DFT results

Hg2Y2Cs2Se5S [Amm2] by r2SCAN → ρ 5.616 g/cm^3, nearest-neighbor distance averaged over all atoms 2.823 angstrom, cell parameter a 11.01 angstrom, b 4.261 angstrom, lattice constant c 16.04 angstrom, mean interatomic distance between selenium and its 3 nearest neighbouring atoms 2.805 angstrom
CdZnGeO4 [Pmma] by PBE → ρ 6.130 g/cm^3, nearest-neighbor distance averaged over all atoms 1.975 angstrom, cell parameter a 6.125 angstrom, b 3.145 angstrom, lattice constant c 8.842 angstrom, mean interatomic distance between germanium and its 6 nearest neighbouring atoms 1.991 angstrom
SnGe2SiO8 [C2] by PBE → ρ 3.546 g/cm^3, nearest-neighbor distance averaged over all atoms 1.728 angstrom, cell parameter a 7.253 angstrom, b 7.215 angstrom, lattice constant c 7.517 angstrom, angle β between the conventional lattice vectors a and c 90.06 deg
Cr2TiHf5N8 [I4/mmm] by r2SCAN → ρ 11.06 g/cm^3, nearest-neighbor distance averaged over all atoms 2.159 angstrom, cell parameter a 4.439 angstrom, lattice constant c 17.62 angstrom, mean interatomic distance between titanium and its 6 nearest neighbouring atoms 2.237 angstrom, mean interatomic distance between hafnium and its 6 nearest neighbouring atoms 2.217 angstrom
Ga2InSc3N6 [C2] by PBE → ρ 5.806 g/cm^3, nearest-neighbor distance averaged over all atoms 2.179 angstrom, cell parameter a 5.539 angstrom, b 9.426 angstrom, lattice constant c 5.538 angstrom, angle β between the conventional lattice vectors a and c 110.6 deg
NbTa5Co2S12 [P321] by PBEsol → ρ 7.790 g/cm^3, nearest-neighbor distance averaged over all atoms 2.333 angstrom, cell parameter a 5.671 angstrom, lattice constant c 11.48 angstrom, mean interatomic distance between tantalum and its 6 nearest neighbouring atoms 2.460 angstrom, mean interatomic distance between niobium and its 6 nearest neighbouring atoms 2.462 angstrom
TiO2 [P3221] by PBE → ρ 2.208 g/cm^3, nearest-neighbor distance averaged over all atoms 1.817 angstrom, cell parameter a 5.742 angstrom, lattice constant c 6.310 angstrom, mean interatomic distance between titanium and its 4 nearest neighbouring atoms 1.817 angstrom; vs experiment: TiO2 (phase not stated): density = 4.1 g/cm³
LiNaGe4N6 [Cm] by PBEsol → ρ 4.780 g/cm^3, nearest-neighbor distance averaged over all atoms 1.884 angstrom, mean interatomic distance between lithium and its 4 nearest neighbouring atoms 2.171 angstrom, mean interatomic distance between sodium and its 4 nearest neighbouring atoms 2.365 angstrom
BiPd2BaAs [P4mm] by r2SCAN → ρ 8.391 g/cm^3, nearest-neighbor distance averaged over all atoms 2.784 angstrom, mean interatomic distance between arsenic and its 6 nearest neighbouring atoms 2.742 angstrom, mean interatomic distance between bismuth and its 6 nearest neighbouring atoms 2.919 angstrom
Al2In3ScN6 [Cm] by r2SCAN → ρ 5.384 g/cm^3, nearest-neighbor distance averaged over all atoms 2.014 angstrom, cell parameter a 12.26 angstrom, b 3.383 angstrom, lattice constant c 8.081 angstrom, angle β between the conventional lattice vectors a and c 103.9 deg
AuLi [R-3m] by PBE → ρ 11.13 g/cm^3, nearest-neighbor distance averaged over all atoms 2.696 angstrom, mean interatomic distance between lithium and its 8 nearest neighbouring atoms 2.703 angstrom
ReBa2GeO6 [P-3m1] by PBEsol → ρ 7.080 g/cm^3, cell parameter a 5.719 angstrom, lattice constant c 5.213 angstrom, mean interatomic distance between rhenium and its 6 nearest neighbouring atoms 2.030 angstrom, mean interatomic distance between germanium and its 6 nearest neighbouring atoms 1.931 angstrom
GeSn3Si2N8 [Pm] by PBE → ρ 5.038 g/cm^3, nearest-neighbor distance averaged over all atoms 1.847 angstrom, cell parameter a 8.369 angstrom, b 3.205 angstrom, lattice constant c 8.432 angstrom, angle β between the conventional lattice vectors a and c 119.6 deg
Li2AgNaSe2 [P-4m2] by PBE → ρ 3.888 g/cm^3, nearest-neighbor distance averaged over all atoms 2.750 angstrom, mean interatomic distance between sodium and its 4 nearest neighbouring atoms 2.786 angstrom, mean interatomic distance between silver and its 4 nearest neighbouring atoms 2.732 angstrom
BiSbTeSe2 [R3m] by PBE+D3(BJ) → ρ 7.089 g/cm^3, nearest-neighbor distance averaged over all atoms 2.945 angstrom, cell parameter a 4.168 angstrom, lattice constant c 28.79 angstrom, mean interatomic distance between tellurium and its 3 nearest neighbouring atoms 2.970 angstrom, mean interatomic distance between selenium and its 3 nearest neighbouring atoms 2.952 angstrom; vs experiment: a = 4.16, c = 29.41 Å (powder XRD of crushed crystals)
AgCuBr2 [P-4m2] by PBE → ρ 5.073 g/cm^3, nearest-neighbor distance averaged over all atoms 2.548 angstrom, mean interatomic distance between silver and its 4 nearest neighbouring atoms 2.727 angstrom, mean interatomic distance between copper and its 4 nearest neighbouring atoms 2.489 angstrom
HfTeHF [Pmmm] by PBEsol → ρ 6.222 g/cm^3, nearest-neighbor distance averaged over all atoms 2.169 angstrom, mean interatomic distance between hydrogen and its 2 nearest neighbouring atoms 1.956 angstrom
PtPdAl2 [P4/mmm] by PBEsol → ρ 10.39 g/cm^3, nearest-neighbor distance averaged over all atoms 2.641 angstrom, mean interatomic distance between aluminum and its 12 nearest neighbouring atoms 2.777 angstrom
GaAl3Sb4 [P-43m] by PBE → ρ 4.410 g/cm^3, nearest-neighbor distance averaged over all atoms 2.691 angstrom, cell parameter a 6.216 angstrom, mean interatomic distance between gallium and its 4 nearest neighbouring atoms 2.693 angstrom, mean interatomic distance between aluminum and its 4 nearest neighbouring atoms 2.691 angstrom
SnGeSi10 [Cm] by PBE → ρ 3.005 g/cm^3, nearest-neighbor distance averaged over all atoms 2.386 angstrom, cell parameter a 6.838 angstrom, b 11.84 angstrom, lattice constant c 6.838 angstrom, angle β between the conventional lattice vectors a and c 109.5 deg
Al2AsP [P-4m2] by PBE → ρ 2.989 g/cm^3, nearest-neighbor distance averaged over all atoms 2.420 angstrom, mean interatomic distance between phosphorus and its 4 nearest neighbouring atoms 2.405 angstrom, mean interatomic distance between arsenic and its 4 nearest neighbouring atoms 2.464 angstrom
LuYSi2O7 [C2] by r2SCAN → ρ 5.089 g/cm^3, nearest-neighbor distance averaged over all atoms 1.737 angstrom, cell parameter a 6.829 angstrom, b 8.915 angstrom, lattice constant c 4.733 angstrom, angle β between the conventional lattice vectors a and c 101.9 deg
Nb4K2RbCsO12 [I4/mmm] by r2SCAN → ρ 5.420 g/cm^3, nearest-neighbor distance averaged over all atoms 2.183 angstrom, cell parameter a 8.079 angstrom, lattice constant c 8.074 angstrom, mean interatomic distance between rubidium and its 12 nearest neighbouring atoms 2.856 angstrom, mean interatomic distance between cesium and its 12 nearest neighbouring atoms 2.886 angstrom
GaAlP2 [P-4m2] by PBEsol → ρ 3.246 g/cm^3, nearest-neighbor distance averaged over all atoms 2.361 angstrom, mean interatomic distance between gallium and its 4 nearest neighbouring atoms 2.361 angstrom, mean interatomic distance between aluminum and its 4 nearest neighbouring atoms 2.363 angstrom
Zn4CdMg3Se8 [P3m1] by PBE → ρ 4.374 g/cm^3, nearest-neighbor distance averaged over all atoms 2.518 angstrom, cell parameter a 8.318 angstrom, lattice constant c 6.834 angstrom, mean interatomic distance between cadmium and its 4 nearest neighbouring atoms 2.651 angstrom, mean interatomic distance between magnesium and its 4 nearest neighbouring atoms 2.569 angstrom
CaBaLi2H6 [Fm-3m] by PBEsol → ρ 3.028 g/cm^3, nearest-neighbor distance averaged over all atoms 2.048 angstrom, cell parameter a 7.565 angstrom, mean interatomic distance between barium and its 12 nearest neighbouring atoms 2.675 angstrom, mean interatomic distance between calcium and its 12 nearest neighbouring atoms 2.675 angstrom
AuAg4Eu [Cmmm] by PBEsol → ρ 10.66 g/cm^3, nearest-neighbor distance averaged over all atoms 2.839 angstrom, cell parameter a 5.495 angstrom, b 9.652 angstrom, lattice constant c 4.584 angstrom, mean interatomic distance between gold and its 6 nearest neighbouring atoms 2.786 angstrom
GaAlSc8N10 [R-3m] by PBE → ρ 4.492 g/cm^3, nearest-neighbor distance averaged over all atoms 2.218 angstrom, cell parameter a 3.159 angstrom, lattice constant c 76.51 angstrom, mean interatomic distance between gallium and its 6 nearest neighbouring atoms 2.183 angstrom, mean interatomic distance between aluminum and its 6 nearest neighbouring atoms 2.147 angstrom
Zn2SO [P3m1] by PBEsol → ρ 4.854 g/cm^3, nearest-neighbor distance averaged over all atoms 2.062 angstrom, mean interatomic distance between oxygen and its 4 nearest neighbouring atoms 2.057 angstrom, mean interatomic distance between sulfur and its 4 nearest neighbouring atoms 2.258 angstrom
Cd3Na2SeS3 [R3m] by PBEsol → ρ 4.070 g/cm^3, nearest-neighbor distance averaged over all atoms 2.605 angstrom, cell parameter a 8.692 angstrom, lattice constant c 10.45 angstrom, mean interatomic distance between sulfur and its 5 nearest neighbouring atoms 2.613 angstrom, mean interatomic distance between selenium and its 5 nearest neighbouring atoms 2.714 angstrom
Zn2Cd2TeSe2S [P2] by r2SCAN → ρ 5.328 g/cm^3, nearest-neighbor distance averaged over all atoms 2.487 angstrom, cell parameter a 5.909 angstrom, b 6.002 angstrom, lattice constant c 5.916 angstrom, angle β between the conventional lattice vectors a and c 90.75 deg
IrCo [C2/m] by PBE → ρ 16.28 g/cm^3, nearest-neighbor distance averaged over all atoms 2.594 angstrom, cell parameter a 9.569 angstrom, b 2.685 angstrom, lattice constant c 4.499 angstrom, angle β between the conventional lattice vectors a and c 117.5 deg